Computed values

crystal, symmetry, system, functional, remark, result, experiment
tetragonal ditantalum silicide, "I4/mcm, No. 140", +2.4% [100] uniaxial strain, DFT-HSE06, -, density of electronic states g(E) within roughly 0.2 eV on either side of the Fermi level 0.375 states/eV per atom; ΔE vs. the undeformed cell 6.369 meV atom⁻¹; longitudinal stress in uniaxial tension (+) or compression (−) 5.602 GPa, -
rocksalt strontium monoselenide, -, -1.2% equibiaxial strain in (001), PET-MAD-S 1.6 (machine-learned potential), -, ΔE vs. the undeformed cell 3.288 meV atom⁻¹; mean in-plane stress σ∥ (positive = tensile) -1.471 GPa, -
InGaO2, C2/c, -, DFT-PBEsol, -, volumetric mass density 5.412 g cm⁻³; ⟨dNN⟩ 2.000 Å; unit-cell parameter a 7.670 Å; lattice parameter b 7.531 Å; c 5.274 Å; conventional unit-cell parameter β 119.3 °, -
monoclinic Al3AsTe2, "C2/m, No. 12", -, DFT-PBEsol, -, unit-cell parameter a 6.822 Å; lattice parameter b 12.02 Å; c 3.938 Å; volumetric mass density 5.166 g cm⁻³; ⟨dNN⟩ 2.712 Å; mean nearest-neighbour (NN) distance of arsenic for a coordination number of 6 2.677 Å, -
TiRhCu, I4mm, -, MACE-MPA-0 (machine-learned potential), doubtful: the cell is unstable against strain in DFT, C44 81.29 GPa; ν_VRH 0.335, -
orthorhombic Ga3AlSbAs3, "Pmm2, No. 25", -, DFT-PBEsol, -, theoretical Eg (direct) 0.244 eV, -
monoclinic LaCuO2, "C2/m, No. 12", -, DFT-PBEsol, -, volume per atom 17.7 A^3/atom, LaCuO2 (R-3m): volume 18.10 Å³/atom (diffraction)
rhombohedral V2Se3, "R-3c, No. 167", -, DFT-PBEsol, not the ground state; doubtful, lowest q = 0 optical phonon frequency ν_opt (minus sign if imaginary) 92.42 cm^-1, -
monoclinic Na4HClBr2, "P2/m, No. 10", -, SOGGA, -, E_form -1.26 eV atom⁻¹, -
trigonal Ca2GeS3, "P-3m1, No. 164", -, B3PW91, -, theoretical energy gap 2.99 eV, -
orthorhombic YGa2, "Cmcm, No. 63", -, DFT-HSE06, -, density of electronic states g(E) within roughly 0.2 eV on either side of the Fermi level 0.366 states/eV per atom, -
trigonal Cd3Hg2Zn3S8, "P3m1, No. 156", -2% equibiaxial strain in (0001), r2SCAN0, -, theoretical Eg (direct) 2.466 eV, -
monoclinic Sr2AlGa3S4Se4, "Pm, No. 6", -, DFT-r2SCAN, -, E_form -1.38 eV atom⁻¹, -
half-Heusler ZrPtSn, -, +1.5% [001] uniaxial strain, PET-OMAD-S (machine-learned potential), -, lowest q = 0 optical phonon frequency ν_opt (minus sign if imaginary) 161.9 cm^-1, -
rhombohedral magnesium selenide, "R3m, No. 160", -0.8% [1-100] uniaxial strain, DFT-HSE06, -, theoretical Eg (direct) 3.681 eV, "unstrained MgSe (zinc blende, F-43m): band gap 4.05 eV (300 K)"
tetragonal InAlP2, "I-42d, No. 122", +3% equibiaxial strain in (001), HISS+SOC, -, lowest q = 0 optical phonon frequency ν_opt (minus sign if imaginary) 95.43 cm^-1, -